DFT results

Rh3Ni3Ru2Al8 (P4/mmm, no. 123) (-0.5% isotropic strain within the (001) plane) was studied in HSE06, where its density of states within about 0.4 eV of the Fermi level equals 0.236 states/eV per atom, its energy relative to the unstrained cell equals 0.677 meV/atom and its mean in-plane stress, positive in tension equals -1.838 GPa.
Within r2SCAN+rVV10, KAgF3 (Pm-3m) is found to have a density of states within about 0.4 eV of the Fermi level of 0.267 states/eV per atom.
RuFeCoGa (P-42m) was studied in HSE06, where its density of states within about 0.4 eV of the Fermi level equals 0.320 states/eV per atom, its spin polarisation near the Fermi level equals -19.37 % and its largest spin moment on one atom equals 3.331 μB.
Within PBEsol, MgAgZn2Te4 (Ama2, no. 40) (lattice fixed to that of MgAgZn2Se4) is found to have a density of states within about 0.4 eV of the Fermi level of 0.273 states/eV per atom, a shear modulus (Hill average) of 17.45 GPa, a Young's modulus (Hill average) of 48.22 GPa, a Poisson's ratio (Hill average) of 0.381, a longitudinal speed of sound in a polycrystal of 3.684 km/s and a transverse speed of sound in a polycrystal of 1.614 km/s.
ordered AlSb0.5As0.5 (P-6m2, no. 187) was studied in LDA, where its density of states within about 0.4 eV of the Fermi level equals 0.343 states/eV per atom.
Mn2Pd8Ga (C2/m, no. 12) was studied in BEEF-vdW (remark: not the ground state), where its density of states within about 0.4 eV of the Fermi level equals 0.607 states/eV per atom, its spin polarisation near the Fermi level equals 2.28 % and its largest spin moment on one atom equals 3.899 μB.
Within PBEsol, TaTi3SiC2 (Cmcm, no. 63) is found to have a density of states within about 0.4 eV of the Fermi level of 0.405 states/eV per atom, a shear modulus (Hill average) of 122.0 GPa, a Young's modulus (Hill average) of 306.9 GPa, a Poisson's ratio (Hill average) of 0.257, a longitudinal speed of sound in a polycrystal of 7.253 km/s and a transverse speed of sound in a polycrystal of 4.146 km/s.
NbGeSi2O8 (Pm, no. 6) was studied in LAK, where its density of states within about 0.4 eV of the Fermi level equals 0.097 states/eV per atom.
Within r2SCAN, Co3Ni3Ge2Si4 (Pm) (+3.38% shear strain between [100] and [010]) is found to have a density of states within about 0.4 eV of the Fermi level of 0.497 states/eV per atom, an energy relative to the unstrained cell of 5.011 meV/atom and a shear stress of 4.070 GPa.
Within r2SCAN, VAu4 (C2/m, no. 12) (+2% isotropic strain within the (100) plane) is found to have a density of states within about 0.4 eV of the Fermi level of 0.452 states/eV per atom, a largest spin moment on one atom of 2.464 μB, an energy relative to the unstrained cell of 5.844 meV/atom and a mean in-plane stress, positive in tension of 2.662 GPa. Measurements on unstrained VAu4 (I4/m) find an ordered moment of 1 μB (for V, pulsed-field magnetization).
UOsGa5 (P4/mmm, no. 123) (+3% isotropic strain within the (100) plane) was studied in r2SCAN, where its density of states within about 0.4 eV of the Fermi level equals 0.482 states/eV per atom, its largest spin moment on one atom equals 2.361 μB, its energy relative to the unstrained cell equals 12.82 meV/atom and its mean in-plane stress, positive in tension equals 5.969 GPa.
La2PtAuGa4Al8 (I4/mmm, no. 139) was studied in LDA, where its density of states within about 0.4 eV of the Fermi level equals 0.246 states/eV per atom.
Within N12, Ru2PdNiSiGe3 (P1, no. 1) (P1 ordering, 17% unlike pairs) is found to have a density of states within about 0.4 eV of the Fermi level of 0.380 states/eV per atom.
Within PBEsol, Zr2FeSi3 (P63/mmc, no. 194) is found to have a density of states within about 0.4 eV of the Fermi level of 0.668 states/eV per atom.
Within r2SCAN, SrIr2In9 (P6/mmm, no. 191) (ε_biax = +2.4% in the (11-20) plane, all other strains zero) is found to have a density of states within about 0.4 eV of the Fermi level of 0.277 states/eV per atom, an energy relative to the unstrained cell of 12.08 meV/atom and a mean in-plane stress, positive in tension of 3.124 GPa.
Within r2SCAN+D3(BJ), Hf2NbSnS8 (P2/m, no. 10) is found to have a density of states within about 0.4 eV of the Fermi level of 0.264 states/eV per atom.
Ag2CdSnSe4 (Ama2, no. 40) was studied in PBEsol (remark: doubtful: it relaxed to a cell whose proportions differ from the given one's by over 8%), where its density of states within about 0.4 eV of the Fermi level equals 0.341 states/eV per atom and its energy relative to the I-42m order equals 69.78 meV/atom.
4H(a)-TaSe2 (+1.5% isotropic strain within the (0001) plane) was studied in r2SCAN+D3(BJ), where its density of states within about 0.4 eV of the Fermi level equals 0.655 states/eV per atom, its energy relative to the unstrained cell equals 6.505 meV/atom and its mean in-plane stress, positive in tension equals 3.177 GPa.
Within PBEsol, Pt3Cu2Al (Cmmm, no. 65) is found to have a density of states within about 0.4 eV of the Fermi level of 0.375 states/eV per atom, a shear modulus (Hill average) of 75.35 GPa, a Young's modulus (Hill average) of 202.9 GPa, a Poisson's ratio (Hill average) of 0.346, a longitudinal speed of sound in a polycrystal of 4.598 km/s and a transverse speed of sound in a polycrystal of 2.228 km/s.
AgSnZnMnSe4 (C2) (spins 120° spiral) was studied in LDA, where its density of states within about 0.4 eV of the Fermi level equals 0.320 states/eV per atom, its largest spin moment on one atom equals 3.695 μB and its energy relative to the parallel start equals 74.68 meV per Mn atom.
Within HLE17, Re2Co3Zn (P-3m1, no. 164) is found to have a density of states within about 0.4 eV of the Fermi level of 0.736 states/eV per atom, a spin polarisation near the Fermi level of 15.18 % and a largest spin moment on one atom of 1.669 μB.
Within vdW-DF2, Ti2FeIr2PdZnGa (I212121) is found to have a density of states within about 0.4 eV of the Fermi level of 0.369 states/eV per atom, a spin polarisation near the Fermi level of 11.56 % and a largest spin moment on one atom of 0.414 μB.
Within r2SCAN, In5AlN3As3 (P3m1, no. 156) is found to have a density of states within about 0.4 eV of the Fermi level of 0.145 states/eV per atom.
Within HSE06, TaCoTe5 (Cmcm, no. 63) (remark: doubtful) is found to have a density of states within about 0.4 eV of the Fermi level of 0.333 states/eV per atom.
Within r2SCAN+D3(BJ)-ATM+SOC, TaPtSi (Pnma, no. 62) (+0.75% isotropic strain within the (001) plane) is found to have a density of states within about 0.4 eV of the Fermi level of 0.476 states/eV per atom, an energy relative to the unstrained cell of 1.889 meV/atom and a mean in-plane stress, positive in tension of 2.697 GPa.
Within PBEsol, LiMgCu12Al2 (Imm2, no. 44) (+0.8% isotropic strain within the (010) plane) is found to have a density of states within about 0.4 eV of the Fermi level of 0.274 states/eV per atom, an energy relative to the unstrained cell of 1.319 meV/atom and a mean in-plane stress, positive in tension of 2.145 GPa.
Within r2SCAN, Sc5GeSeS4 (C2/m) (+3.6% biaxial strain in the (010) plane) is found to have a density of states within about 0.4 eV of the Fermi level of 0.247 states/eV per atom, an energy relative to the unstrained cell of 27.77 meV/atom and a mean in-plane stress, positive in tension of 5.574 GPa.
Sr3TiFe2O9 (P4/mmm, no. 123) (uniaxially strained by +1.6% along [110]) was studied in r2SCAN, where its density of states within about 0.4 eV of the Fermi level equals 0.111 states/eV per atom, its spin polarisation near the Fermi level equals 29.07 %, its largest spin moment on one atom equals 3.417 μB, its energy relative to the unstrained cell equals 2.335 meV/atom and its uniaxial stress, positive in tension equals 4.282 GPa.
Within r2SCAN+SOC, TiTa2W8 (C2/m, no. 12) is found to have a density of states within about 0.4 eV of the Fermi level of 0.526 states/eV per atom.
Within PBEsol, Ag3Cu3Pt (Cmcm, no. 63) (+1% isotropic strain within the (100) plane) is found to have a density of states within about 0.4 eV of the Fermi level of 0.304 states/eV per atom, an energy relative to the unstrained cell of 1.559 meV/atom and a mean in-plane stress, positive in tension of 1.634 GPa.
U3O8 (Cmmm, no. 65) (ε_biax = +2.25% in the (010) plane, all other strains zero) was studied in PBEsol (remark: doubtful), where its density of states within about 0.4 eV of the Fermi level equals 0.937 states/eV per atom and its spin polarisation near the Fermi level equals 71.41 %.
Hf2TiMoO8 (C2/m) was studied in r2SCAN, where its density of states within about 0.4 eV of the Fermi level equals 0.164 states/eV per atom, its spin polarisation near the Fermi level equals 99.69 % and its largest spin moment on one atom equals 1.647 μB.